Simulation summary

According to r2SCAN meta-GGA, Zr2Cu3 (space group P4/nmm, no. 129) (remark: without LO-TO splitting) has a top optical phonon of 237 cm-1. According to HISS, CSe2 (carbon diselenide) (space group Cmce, no. 64) (at 4.5 gigapascals) has a theoretical smallest direct gap of 2.174 eV. At the r2SCAN meta-GGA level, Zn7S3Te4 (space group Imm2, no. 44) (+4.5% shear deformation between [001] and [100]) shows an energy relative to the unstrained cell of 5.893 meV/atom and a shear stress of 1.716 GPa. According to r2SCAN meta-GGA, Cd2Be2SSe3 (space group Amm2) has a theoretical smallest direct gap of 2.006 eV. At the DFT-LDA level, NaCl-type rubidium hydride shows a volume of 24.0 Å³/atom. As measured, it has a volume of 27.35 Å³/atom (298 K, diffraction). According to HSE06 hybrid DFT, HgPbS2 (space group P-4m2, no. 115) (at 0.5 gigapascals) has a volume of 30.3 Å³/atom. According to r2SCAN meta-GGA, IrPt5Ni3 (space group P31m, no. 157) has a net moment of 0.62 μB/atom. At the DFT (PBEsol) level, BeZn2CdTe4 (space group P-42m) shows an elastic constant C13 of 39.41 GPa, an elastic constant C33 of 69.09 GPa, an elastic constant C44 of 30.08 GPa, a Poisson's ratio (Hill average) of 0.300, a longitudinal speed of sound in a polycrystal of 3.762 km/s and a transverse speed of sound in a polycrystal of 2.011 km/s.